{"formula": "La13Gd3O24", "sg": "C2", "xc": "r2SCAN meta-GGA", "calculated bandgap energy [eV]": 3.94}
{"formula": "Al2GaN3", "sg": "Cc", "xc": "r2SCAN meta-GGA", "calculated bandgap energy [eV]": 3.86, "lab value": "Al2GaN3 (alloy, P63mc): band gap 4.87 eV (film, optical transmittance and reflectance)"}
{"formula": "CdBeSe2", "sg": "Pna21", "xc": "r2SCAN meta-GGA", "calculated bandgap energy [eV]": 2.38}
{"formula": "Ag2BaGeSe3S", "sg": "P1", "xc": "r²SCAN+rVV10", "calculated bandgap energy [eV]": 0.57}
{"formula": "AuPdF6", "sg": "P-1", "xc": "r²SCAN+rVV10", "calculated bandgap energy [eV]": 0.60}
{"formula": "ZrGdF7", "sg": "P21", "xc": "r2SCAN meta-GGA", "calculated bandgap energy [eV]": 6.49}
{"formula": "Gd(OH)3", "sg": "P63/m", "xc": "r2SCAN meta-GGA", "calculated bandgap energy [eV]": 4.31}
{"formula": "cubic double perovskite TaScBa2O6", "xc": "r2SCAN meta-GGA", "calculated bandgap energy [eV]": 3.63, "lab value": "band gap 4.66 eV (powder, diffuse reflectance)"}